ordered MoS0.5Se0.5Te [P3m1, #156], neutral sulfur antisite on the selenium site, 24 atoms per supercell by HSE06@PBE => calculated widest gap near the Fermi level 0.949 eV, calculated gap between filled and empty levels 0.949 eV
SiC [P3m1] by r2SCAN => calculated widest gap near the Fermi level 2.115 eV, calculated gap between filled and empty levels 2.115 eV [expt.: SiC (α, P63mc): band gap = 3.0 eV (300 K)]
ordered Sn0.25Si0.75C [P3m1, #156], aluminum dopant on a tin site, substituted fraction x = 1/4 by PBE+D3 => calculated widest gap near the Fermi level 1.228 eV, calculated gap between filled and empty levels 0.000 eV
WS2 (tungsten disulphide) [P63/mmc, #194], neutral sulfur vacancy, -1.5% biaxial strain in the (0001) plane, 24-atom supercell by HSE06@PBE => calculated widest gap near the Fermi level 1.088 eV, calculated gap between filled and empty levels 1.088 eV [expt.: WS2 (P63/mmc): band gap = 1.3 eV (single crystal, p-type)]
Zn3InAlO6 [R3m, #160], neutral zinc vacancy (site 2 of 3), 33 atoms per supercell by PBEsol+D3(BJ) => calculated widest gap near the Fermi level 1.630 eV, calculated gap between filled and empty levels 0.000 eV
Ba2SrTi3O9 [Cm, #8], zirconium dopant on a titanium site (site 3 of 3), substituted fraction x = 1/6 by PBE => calculated widest gap near the Fermi level 2.290 eV, calculated gap between filled and empty levels 2.290 eV
t-hafnia by HSE06@PBE => calculated widest gap near the Fermi level 6.541 eV, calculated gap between filled and empty levels 6.541 eV [expt.: HfO2 (amorphous): band gap = 5.7 eV (electron energy loss spectroscopy)]
YAlO3 (yttrium orthoaluminate) [R32, #155], nitrogen dopant on an oxygen site (next to 2 Al and 2 Y), x_N = 2.38% by PBEsol => calculated widest gap near the Fermi level 2.938 eV, calculated gap between filled and empty levels 0.612 eV
Ba2ZnSb2 [C2/c], Hg substituting for Zn, 1 in 6 by HSE06@PBE => calculated widest gap near the Fermi level 0.618 eV, calculated gap between filled and empty levels 0.618 eV
Mg4AsBr3Cl2 [P-62m, #189] by HSE06 => calculated widest gap near the Fermi level 2.991 eV, calculated gap between filled and empty levels 2.991 eV
zinc metagermanate ilmenite by PBE+D3 => calculated widest gap near the Fermi level 2.094 eV, calculated gap between filled and empty levels 2.094 eV
CdZn3O4 [P3m1], neutral Cd-on-Zn antisite (site 2 of 3), 32-atom cell by HSE06@PBE => calculated widest gap near the Fermi level 1.665 eV, calculated gap between filled and empty levels 1.665 eV [expt.: CdZn3O4 (alloy, P63mc): band gap = 2.46 eV (film, near-band-edge luminescence)]
InGaAlAs3 [Cm, #8], magnesium dopant on a gallium site (site 2 of 2), substituted fraction x = 1/6 by PBE => calculated widest gap near the Fermi level 0.740 eV, calculated gap between filled and empty levels 0.000 eV
In3Ga9Te2SeS9 [P31m, #157], neutral gallium antisite on the sulfur site (site 2 of 4), 24 atoms per supercell by LDA (remark: doubtful: the moment doesn't fit the electron count, so bands are partly filled on this k-mesh) => calculated widest gap near the Fermi level 0.308 eV, calculated gap between filled and empty levels 0.000 eV
cubic cesium tin(IV) bromide, neutral tin vacancy, 36 atoms per supercell by HSE06@PBE (remark: doubtful: the run may have ended in a false, metastable or unconverged electronic or spin state) => calculated widest gap near the Fermi level 1.676 eV, calculated gap between filled and empty levels 1.676 eV, net spin moment of the cell 4 μB, largest spin moment on one atom 0.534 μB
Na2MgSe2 [Ibam, #72] by r2SCAN => calculated widest gap near the Fermi level 2.878 eV, calculated gap between filled and empty levels 2.878 eV
ordered GaSe0.75S0.25 [P3m1, #156], neutral sulfur vacancy, 32 atoms per supercell by PBE+D3 (remark: doubtful) => calculated widest gap near the Fermi level 0.398 eV
TiSiN2O [Cc], Ge substituting for Si, 1 in 6 by PBEsol => calculated widest gap near the Fermi level 2.532 eV, calculated gap between filled and empty levels 2.532 eV
cobalt aluminum oxide spinel by HSEsol (remark: doubtful) => calculated widest gap near the Fermi level 4.871 eV [expt.: CoAl2O4 (Fd-3m): band gap = 3.9 eV (powder, nanostructure, diffuse reflectance)]
ordered In0.25Ga0.75Te0.25Se0.75 [P1, #1], neutral selenium vacancy (site 6 of 6), 32 atoms per supercell by HSE06@PBE => calculated widest gap near the Fermi level 0.674 eV, calculated gap between filled and empty levels 0.674 eV
monoclinic lanthanum tantalate [P21/c, #14], neutral oxygen vacancy (site 3 of 4), 24 atoms per supercell by HSE06@PBE => calculated widest gap near the Fermi level 3.404 eV, calculated gap between filled and empty levels 1.289 eV
Ge2SiN4 [R3m], neutral N vacancy (site 3 of 4), 28-atom cell by PBEsol => calculated widest gap near the Fermi level 0.746 eV, calculated gap between filled and empty levels 0.000 eV
InGa5N6 [P3m1, #156], carbon dopant on a nitrogen site (site 1 of 6), substituted fraction x = 1/18 by PBE => calculated widest gap near the Fermi level 0.626 eV, calculated gap between filled and empty levels 0.000 eV
SnTi2S6 [P-3m1, #164] by PBE0 => calculated widest gap near the Fermi level 1.515 eV, calculated gap between filled and empty levels 1.515 eV